Simulation summary

Calculations on double perovskite Sr2CoReO6 with SevenNet-0 (machine-learned potential) (remark: not the ground state) yield a volume of 13 Å³/atom. Experimentally, it has a volume of 12.30 Å³/atom (diffraction).
With PET-OMAD-S (machine-learned potential), we obtain for ordered Al0.75Ga0.25Sb in #215 (biaxial ε∥ = +2%, (001) plane) a volume of 30 Å³/atom.
Calculations on the sodium hafnium chloride Na2Hf3Cl8 in #160 (biaxial ε∥ = +3%, (11-20) plane) with MACE-MPA-0 (machine-learned potential) yield a volume of 25 Å³/atom.
Calculations on NbMo2 intermetallic in #164 with DFT (PBE) yield a volume of 16 Å³/atom.
Calculations on As1 Cs2 I6 Li1 in #123 (biaxial ε∥ = +1%, (001) plane) with DFT (PBEsol) yield a volume of 39 Å³/atom.
With GFN1-xTB (tight binding), we obtain for ordered Si0.5Ge0.5 in #164 (uniaxially strained by -4.5% along [0001]) a volume of 23 Å³/atom.
With r2SCAN meta-GGA, we obtain for AgC6 in P6/mmm a volume of 14 Å³/atom.
Calculations on CsCl-type YZn with DFT (PBEsol) yield a volume of 22 Å³/atom. When YZn (Pm-3m) is measured, the volume is 22.56 Å³/atom (diffraction).
With DFT (PBE), we obtain for berlinite-type gallium orthophosphate a volume of 14 Å³/atom. In experiments on it, the volume is 12.60 Å³/atom (173 K, diffraction).
Calculations on Cd1 Mo1 O6 Si1 in #149 with LAK yield a volume of 12 Å³/atom.
With DFT (PBE), we obtain for Cr3C2N in P-62m (remark: doubtful) a volume of 8 Å³/atom.
Calculations on the hafnium tantalum oxide HfTaO4 in #115 with DFT (PBE) yield a volume of 11 Å³/atom.